First-principles data

cadmoselite (CdSe) | GGA-PBEsol | volume: 28.2 Å^3/atom; vs measured: volume = 28.05 Å³/atom (diffraction)
Ti2HfCN2 (No. 156) | PET-OMat-S (machine-learned potential) | lowest zone-centre optic mode frequency (negative when imaginary): 131.8 1/cm
2H-SnS2 (No. 164) | PBE+D3 | effective mass of electrons: 0.37 m0
ZnSe | optB88-vdW | E_f: -0.68 eV atom⁻¹; vs measured: formation enthalpy = -163 kJ/mol (298 K)
AgCuAl2 (No. 156) | EAM (force field) (remark: doubtful: it relaxed to a cell whose proportions differ from the given one's by over 8%) | C44: 25.50 GPa | Poisson's ratio νH in the Hill approximation: 0.361 | longitudinal sound velocity vl (polycrystalline): 4.890 km/s | transverse wave speed cT in a polycrystalline solid: 2.277 km/s | Debye temperature from elastic constants: 304.6 K
rock-salt HfC (Fm-3m) | GGA-PBEsol | volume: 12.2 Å^3/atom
La2O2Se (No. 164), +2.25% strain along the [0001] axis, no transverse cell relaxation | GGA-PBEsol (remark: doubtful) | effective mass of electrons: 0.81 m0
GaBP2 (No. 115), pressure: 4.5 GPa | PET-OMat-S (machine-learned potential) | mean κ_lat (T = 300 K): 81.25 W/mK | κL perpendicular to c at 300 K: 89.42 W/mK | lattice thermal conductivity κL along c at 300 K: 64.93 W/mK | average lattice thermal conductivity of the isotopically pure crystal at 300 K: 89.59 W/mK
TiRu2Cu (No. 123) | GGA-PBE | E_f: -0.16 eV atom⁻¹
ZnO, pressure: 4 GPa | GGA-PBEsol | directionally averaged hole effective mass (harmonic mean): 0.426 m0 | modulus of rigidity (Hill average): 36.02 GPa | Young's modulus E in the Hill approximation: 100.7 GPa | C11: 215.4 GPa | C12: 146.5 GPa; vs measured: ZnO (P63mc) at ambient pressure: shear modulus = 46 GPa (polycrystal, 298 K), C11 = 209.7 GPa (single crystal, 300 K); ZnO (wurtzite, P63mc) at ambient pressure: hole mass = 0.59 m_e, Young's modulus = 124 GPa (Voigt average from measured single-crystal stiffnesses); ZnO (zincite, P63mc) at ambient pressure: C12 = 120 GPa (single crystal, 298 K)
Zn2SSe (P-4m2), +4.5% biaxial strain in the (001) plane | GGA-PBEsol (remark: doubtful) | static εr: 10.4
NaCl-type BaS, pressure: 0.5 GPa | HSE06@PBE | computed energy gap: 3.00 eV; vs measured: BaS (NaCl type, Fm-3m) at ambient pressure: band gap = 3.81 eV (single crystal, 2 K, indirect, X conduction band to Gamma valence band)
Pd2AuCuSn (No. 156) | GGA-PBEsol | density of states N(E) averaged over approximately EF ± 0.2 eV: 0.442 states/eV per atom | C11: 172.1 GPa | C12: 127.8 GPa | C13: 93.83 GPa | C33: 230.5 GPa | C44: -2.77 GPa
YPtSb (F-43m), at 2 GPa | GGA-PBEsol | a: 6.491 angstrom | theoretical density: 9.853 g/cc | mean nearest-neighbour (NN) spacing: 2.811 angstrom | minimum first-shell distance around Y: 2.811 angstrom | first-shell Y bond distance (max.): 2.811 angstrom | volumetric strain: -1.709 %; vs measured: YPtSb (F-43m) at ambient pressure: a = 6.516 Å (diffraction)
LuIn3 (No. 221) | r²SCAN+rVV10 | density of states N(E) averaged over approximately EF ± 0.2 eV: 0.418 states/eV per atom
ZnGeN2 (No. 166), +1.2% isotropic strain within the (0001) plane | GGA-PBEsol | effective mass of electrons: 0.50 m0